Within r2SCAN, rock-salt NaF (Fm-3m) (+2% biaxial strain in the (001) plane, other dimensions held) is found to have an average nearest-neighbor distance of 2.286 angstrom, a d_min(Na–first shell) of 2.286 angstrom and a d_max from Na to its first coordination shell of 2.331 angstrom.
Within LDA, germanium(II) fluoride (P212121) ((100) biaxial strain, ε = -3%) is found to have a calculated direct gap Eg,dir of 4.300 eV.
Within PBEsol, SnSi2O6 (C2/c) ((100) biaxial strain, ε = -1%) is found to have a cell volume per atom of 12 Å³ per atom.
Within r2SCAN, L12 Pt3V is found to have a net magnetization of 0.3 Bohr magnetons per atom. Measurements on it find a saturation moment per atom of 0.0253 μB (Cu3Au type, atomically ordered).
ZnNiPd2 (Pmm2) was studied in PBE, where its net magnetization equals 0.1 Bohr magnetons per atom.
PaYO4 (I41/amd) was studied in PBEsol, where its elastic modulus C13 equals 114.0 GPa, its elastic modulus C33 equals 421.6 GPa, its elastic modulus C44 equals 67.69 GPa, its Poisson's ratio (Voigt–Reuss–Hill average) equals 0.314, its longitudinal wave velocity of the polycrystalline aggregate equals 6.244 km s⁻¹ and its polycrystalline transverse sound velocity equals 3.254 km s⁻¹.
Within r2SCAN, CaCuP (P63/mmc) (+3% uniaxial strain along [0001], other dimensions held) is found to have an average nearest-neighbor distance of 2.571 angstrom, a d_min(Ca–first shell) of 3.081 angstrom and a d_max from Ca to its first coordination shell of 3.081 angstrom.
Ag2PdP2O7 (C2/c) (-1% biaxial strain in the (010) plane) was studied in PBE, where its cell volume per atom equals 14 Å³ per atom. As measured, unstrained Ag2PdP2O7 (C2/c) has a volume of 13.71 Å³/atom (293 K, diffraction).
RuTlK2F6 (Fm-3m) was studied in PBEsol, where its net magnetization equals 0.1 Bohr magnetons per atom.
Within PET-MAD-S 1.6 (machine-learned potential), SbAl2P3 (P3m1) is found to have a cell volume per atom of 24 Å³ per atom.
Si3P4 (Fd-3m) was studied in r2SCAN, where its E_f equals 0.0 eV atom⁻¹.
InHg2 (I4/mmm) was studied in PBEsol, where its cell volume per atom equals 24 Å³ per atom.
Within PBE, scandium orthotantalate (P-4m2) (at 4.5 GPa) is found to have a calculated Eg of 2.6 eV.
CdEuSTe (R3m) was studied in PBE (remark: doubtful), where its DOS near EF (about ±0.2 eV) equals 0.357 states/eV per atom and its near-EF spin polarization equals 78.39 %.
silicon(IV) oxide (P6322) was studied in GW (G0W0@PBE), where its calculated direct gap Eg,dir equals 8.610 eV. Experimentally, SiO2 (P42/mnm) has an optical gap of 8.75 eV (single crystal, 290 K, optical absorption threshold).
Within LDA, HgSb (Pbca) is found to have a DOS near EF (about ±0.4 eV) of 0.154 states/eV per atom.
Within r2SCAN, Hf2TiSiO8 (Pm) is found to have a mh* (harmonic average over directions) of 1.858 m_0.
Within WC, TaVN2 (P-6m2) (+1.2% biaxial strain in the (10-10) plane) (remark: doubtful) is found to have a DOS near EF (about ±0.2 eV) of 0.084 states/eV per atom.
Within PBEsol, magnesium telluride (P63mc) is found to have an electron effective mass m* of 0.17 m_0.
Within PBEsol, ScGaN2 (C2/m) is found to have a calculated Eg of 1.1 eV.
AlGaP2 (R3m) (under +1.2% shear between [0001] and [1-100]) was studied in GFN1-xTB (tight binding), where its min. optical phonon freq. at Γ (imag. as negative) equals 65.98 1/cm.
MoW2Si6 (C222) ((001) biaxial strain, ε = -0.75%) was studied in PBEsol, where its d_max from Si to its first coordination shell equals 2.651 angstrom and its perpendicular strain ε⊥ along the (001) normal equals 0.491 %.
Within PBE0@PBE, In2GaAl3P6 (Cm) is found to have a calculated Eg of 2.8 eV.
α-CaAlF5 (C2/c) was studied in PBE, where its unit-cell parameter a equals 8.819 angstrom, its lattice parameter b equals 6.409 angstrom, its cell length c equals 7.441 angstrom, its volumetric mass density equals 2.824 g/cm^3, its average nearest-neighbor distance equals 1.876 angstrom and its β (conventional cell) equals 115.0 °. When it is measured, a = 8.712, b = 6.317, c = 7.349 Å (room-temperature structure refinement, on the paper's own axes).
Within LAK, AgCu5Sn2 (Amm2) is found to have a DOS near EF (about ±0.2 eV) of 0.251 states/eV per atom.
Within TPSS, CuPt-type AlInP2 ((0001) biaxial strain, ε = -3%) is found to have a calculated direct gap Eg,dir of 1.558 eV. Experiment gives Al0.5In0.5P (alloy, F-43m) a smallest direct gap of 2.61 eV (film, 6e+17 carriers per cm³, p-type cladding layer in laser structure, photoreflectance).
Within PBE, MnNi2P (Fm-3m) is found to have a net magnetization of 1.0 Bohr magnetons per atom.
Within PBE+D3(BJ), MoNbSe2S2 (P3m1) (-1% uniaxial deformation along [1-100]) is found to have a DOS near EF (about ±0.2 eV) of 0.466 states/eV per atom, a ΔE vs. the undeformed cell of 1.135 meV/atom and a tension-positive uniaxial stress of -1.700 GPa.
VTiMoNbO8 (Cm) was studied in PBE (remark: doubtful: it includes the strain energy of another functional's geometry), where its E_f equals -2.4 eV atom⁻¹.
wurtzite GaN (P63mc) was studied in PBE+D3(BJ), where its mh* (harmonic average over directions) equals 0.433 m_0. Experiment gives it a hole mass of 0.6 m_e (density-of-states).
A sheet of Zn2PBr was studied in HSE06 (remark: doubtful), where its E_vac − E_CBM equals 3.5 eV.
VZrH4 (R-3m) was studied in MACE-MPA-0 (machine-learned potential), where its cell volume per atom equals 8 Å³ per atom.